Computed values

GGA-PBE predicts that W4Ti (Fmmm) (-0.8% equibiaxial strain in (001)) has an average volume per atom of 16.1 A^3/atom.
GGA-PBEsol gives A-type Gd2O3 (-1% axial strain in the [11-20] direction) a magnetic moment per atom of 2.80 μ_B/atom.
MACE-MPA-0+D3(BJ) (machine-learned potential) predicts that AlGa2Sc2N5 (C2/m) has a frequency of the lowest Γ-point optical mode (negative values denote imaginary frequencies) of 32.64 cm^-1.
GGA-PBE predicts that Ni4SiPd3 (Pm) has a density of states N(E) averaged over approximately E_F ± 0.2 eV of 1.244 states/eV per atom, a near-E_F spin polarization of -36.45 % and a maximum atom-resolved spin moment of 0.317 Bohr magnetons.
GGA-PBEsol gives NbCsF6 (R-3) a static ε_r of 6.8.
SevenNet-0 (machine-learned potential) gives HfSiC2 (P63mc) a B_0 of 191 GPa.
LAK predicts that a nanosheet of PtSe2 (uniaxial strain of +1% in the sheet plane, transverse to the shortest primitive vector, no Poisson relaxation) has a conduction band minimum below the vacuum level of 4.39 eV.
GGA-PBE gives NiPtFeCr (P4mm) (constrained to the MoFePtNi lattice) a density of states N(E) averaged over approximately E_F ± 0.2 eV of 1.042 states/eV per atom, a Fermi-surface average of v_F of 2.628 10⁵ m/s, a near-E_F spin polarization of -8.37 % and a maximum atom-resolved spin moment of 2.988 Bohr magnetons.
GGA-PBEsol gives hcp Rh (P63/mmc) (at p = 4.5 GPa) an average volume per atom of 13.3 A^3/atom. Measurements on Rh (Fm-3m) at ambient pressure find a volume of 13.75 Å³/atom (diffraction).
GGA-PBEsol gives InAu3Sb (P2/m) (-1.5% axial strain in the [001] direction) a density of states N(E) averaged over approximately E_F ± 0.2 eV of 0.358 states/eV per atom and a longitudinal stress in uniaxial tension (+) or compression (−) of -0.878 GPa.
mBJ gives NaZnCO3F (P-6m2) (at 6 GPa) (remark: doubtful) a harmonic mean of the directional hole effective masses of 3.944 mₑ.
r²SCAN predicts that Zr2ScKO6 (Amm2) has an effective mass of electrons of 1.63 mₑ.
r²SCAN predicts that Ta (Fm-3m) has an average volume per atom of 18.7 A^3/atom. Experiment gives Ta (P-421m) a volume of 18.44 Å³/atom (295 K, diffraction).
GGA-PBEsol predicts that PtZrGe (P-43m) has an average volume per atom of 20.2 A^3/atom. In the lab, PtZrGe (Pnma) shows a volume of 16.91 Å³/atom (295 K, diffraction).
GGA-PBE gives Au2In2SnSb (Pmm2) a density of states N(E) averaged over approximately E_F ± 0.4 eV of 0.409 states/eV per atom.
GGA-PBEsol predicts that SnTiPb2O6 (P4/mmm) (at p = 15 GPa) has a calculated bandgap of 1.73 eV.
MACE-MPA-0+D3(BJ) (machine-learned potential) predicts that AgAuO8Br2 (R3m) has an E_form of 0.29 eV/atom.
SevenNet-0 (machine-learned potential) predicts that NbTiPb2O6 (P4/mmm) (at p = 20 GPa) has an average volume per atom of 11.9 A^3/atom.
GGA-PBEsol predicts that AuIn4 (C2/m) (+0.8% uniaxial strain along [010]) has a longest Au bond length in the first coordination shell of 2.804 Å and an average transverse strain of -0.261 %.
EAM (force field) predicts that CoPt2Fe9 (P4/mmm) has an average volume per atom of 11.5 A^3/atom.
PBE+D3(BJ) gives HfSSe (P3m1) (-1.5% axial strain in the [0001] direction) an average transverse strain of 0.099 %.
GGA-PBE gives Mo3NbC2N2 (Pmm2) a density of states N(E) averaged over approximately E_F ± 0.2 eV of 0.217 states/eV per atom.
GGA-PBEsol predicts that IrTi3Si4 (Pm) (+0.8% equibiaxial strain in (001)) has an average volume per atom of 14.2 A^3/atom.
MACE-MPA-0 (machine-learned potential) predicts that Ga6AlSb7 (Imm2) has a frequency of the lowest Γ-point optical mode (negative values denote imaginary frequencies) of 35.03 cm^-1.
r²SCAN predicts that TiIn (P-6m2) has a density of states N(E) averaged over approximately E_F ± 0.2 eV of 0.737 states/eV per atom, a Fermi-surface average of v_F of 3.798 10⁵ m/s, a near-E_F spin polarization of -15.44 % and a maximum atom-resolved spin moment of 0.933 Bohr magnetons.
r²SCAN gives CoP2O4 (P42/mbc) a magnetic moment per atom of 0.00 μ_B/atom.
GGA-PBE gives La2SO6 (C2/c) (+1.6% biaxial strain in the (010) plane) a lattice parameter along the a axis of 14.70 Å, a lattice parameter b of 4.249 Å, a c-axis length of 8.582 Å, a crystal density of 5.263 g cm⁻³, a nearest-neighbor distance averaged over all atoms of 1.886 Å and a minimum first-shell distance around O of 1.488 Å. Measurements on La2SO6 (C2/c) find a = 14.349, b = 4.285, c = 8.386 Å (powder, neutron and X-ray diffraction, on the paper's own axes). Measurements on unstrained La2SO6 (C2/c) find a density of 5.56 g/cm³ (directly measured, not X-ray density).
PBE+D3 gives anti-Ruddlesden–Popper Ca4As2O (I4/mmm) (+2% uniaxial strain along [001]) a harmonic mean of the directional hole effective masses of 0.310 mₑ.
GGA-PBE predicts that AlAg (P-6m2) (+0.8% equibiaxial strain in (0001)) has a density of states N(E) averaged over approximately E_F ± 0.2 eV of 0.257 states/eV per atom, a Fermi-surface average of v_F of 9.877 10⁵ m/s, an E_strained − E_unstrained of 1.166 meV atom⁻¹ and a mean in-plane normal stress in the tension-positive convention of 1.303 GPa.
EAM (force field) gives PdNi5 (P-3m1) a c44 of 47.51 GPa, a Poisson's ratio (Hill) of 0.318, a polycrystalline longitudinal sound velocity of 4.967 km/s, a S-wave velocity of the polycrystalline material of 2.568 km/s and a Debye temperature from elastic constants of 376.4 K.
GGA-PBEsol predicts that In2Y3N5 (R-3m) has an average volume per atom of 13.6 A^3/atom.
rev-vdW-DF2 predicts that MnPS3 (C2/m) (under biaxial strain of +2.4% in the (001) plane, other dimensions fixed) has a magnetic moment per atom of 0.00 μ_B/atom.